Calculated properties

| formula | symmetry | case | theory | remark | ω_max(Γ) [1/cm] | expt. |
|---|---|---|---|---|---|---|
| B2 NbRu | Pm-3m | on the lattice of HfRu | DFT (LDA) | doubtful; without LO-TO splitting | 88 | - |
| monoclinic TiNb2TaC4 | P2/m | +2.4% uniaxial strain along [010] | PET-MAD-S 1.6 (machine-learned potential) | without LO-TO splitting | 661 | - |
| trigonal tellurium | - | -1% biaxial strain in the (0001) plane | DFT-PBE | without LO-TO splitting | 128 | unstrained Te (P3221): highest zone-centre phonon 142 cm⁻¹ (Raman) |
| hexagonal Ta2AsP | P-6m2 | +1% uniaxial strain along [11-20] | DFT-PBEsol | without LO-TO splitting | 379 | - |
| cubic MgPb3 | Pm-3m | on the lattice of MgIn3 | DFT-PBEsol | without LO-TO splitting | 174 | - |
| FeCoB2 | P21/m | - | SevenNet-l3i5 (machine-learned potential) | without LO-TO splitting | 611 | - |
| tetragonal Pd3Au5 | I4/mmm | - | PET-OMat-S (machine-learned potential) | without LO-TO splitting | 174 | - |
| rhombohedral magnesium iodide | R-3m | -1.5% biaxial strain in the (0001) plane | PET-OMat-S+D3(BJ) (machine-learned potential) | without LO-TO splitting | 280 | - |